## elpasolite Cs2NaLuCl6 [Fm-3m]
r2SCAN+rVV10 results
formation energy: -2.52 eV atom⁻¹
experiment: formation enthalpy -2390 kJ/mol, or -2.48 eV/atom (ideal cryolite (elpasolite), cubic, single crystal, 298 K, solution calorimetry with thermochemical cycle)

## Li5TlO4 [I-42m]
r2SCANh results
formation energy: -1.66 eV atom⁻¹

## tetragonal MnLi$_{2}$OSe [P4$_{2}$/mmc, tetragonal]
DFT-r2SCAN results
formation energy: -1.62 eV atom⁻¹

## ThTaN2 [Pnma]
DFT-r2SCAN results
formation energy: -1.55 eV atom⁻¹

## cubic Pb$_{6}$SiO$_{8}$ [F-43m, cubic]
DFT-r2SCAN results
formation energy: -1.60 eV atom⁻¹

## monoclinic Sm$_{2}$O$_{3}$
DFT-PBE results
formation energy: -3.38 eV atom⁻¹
experiment: formation enthalpy -1823 kJ/mol (powder, 298.15 K, assessed combustion and solution calorimetry)

## tetragonal Ag$_{4}$Ba$_{3}$KO$_{8}$ [I4/mmm, tetragonal]
DFT-r2SCAN results
formation energy: -1.38 eV atom⁻¹

## CsLiWO4 [F-43m]
DFT-r2SCAN results
formation energy: -2.42 eV atom⁻¹

## monoclinic AgLiCl$_{4}$ [C2/m, monoclinic]
DFT-r2SCAN results
formation energy: -0.92 eV atom⁻¹

## rock-salt MnS
DFT-PBE results
formation energy: -0.52 eV atom⁻¹
experiment: formation enthalpy -49 kcal/mol (alabandite, 298 K)

## orthorhombic PdCl$_{2}$ [Imma, orthorhombic]
r2SCAN+rVV10 results
formation energy: -0.63 eV atom⁻¹
experiment: PdCl2 (hexagonal): formation enthalpy -173.2 kJ/mol (298 K)

## Cs2O [P42/mnm]
r2SCAN+rVV10 results
formation energy: -1.10 eV atom⁻¹
experiment: Cs2O (hexagonal, R-3m): formation enthalpy -346 kJ/mol (298 K)

## triclinic NiCuF$_{5}$ [P-1, triclinic]
r2SCAN+U results
formation energy: -1.93 eV atom⁻¹

## triclinic MnCoF$_{8}$ [P-1, triclinic]
DFT-r2SCAN results
formation energy: -2.18 eV atom⁻¹

## hexagonal Zn$_{6}$Zr$_{2}$Mg [P6/mmm, hexagonal]
DFT-PBE results
formation energy: -0.24 eV atom⁻¹

## BaSe3 [P-421m]
DFT-PBE results
formation energy: -1.06 eV atom⁻¹

## L21 AlTiMn$_{2}$
DFT-r2SCAN results
formation energy: -0.30 eV atom⁻¹

## rhombohedral BaTl$_{2}$Te$_{2}$ [R-3m, rhombohedral]
r2SCAN+rVV10 results
formation energy: -1.03 eV atom⁻¹

## B2 KF
DFT-r2SCAN results
formation energy: -2.87 eV atom⁻¹
experiment: KF (rock-salt, Fm-3m): formation enthalpy -134.46 kcal/mol

## TaRhB [Pnma]
DFT-PBE results
formation energy: -0.58 eV atom⁻¹

## orthorhombic As$_{2}$SeS$_{2}$ [Pmn2$_{1}$, orthorhombic]
r2SCAN+rVV10 results
formation energy: -0.10 eV atom⁻¹

## tetragonal Ir$_{2}$SrGe$_{2}$ [P4/nmm, tetragonal]
DFT-r2SCAN results
formation energy: -0.66 eV atom⁻¹

## tetragonal FeLi$_{2}$I$_{4}$ [P-42m, tetragonal]
DFT-r2SCAN results
formation energy: -0.92 eV atom⁻¹

## Yb5Ge3 [P63/mcm]
DFT-r2SCAN results
formation energy: -0.77 eV atom⁻¹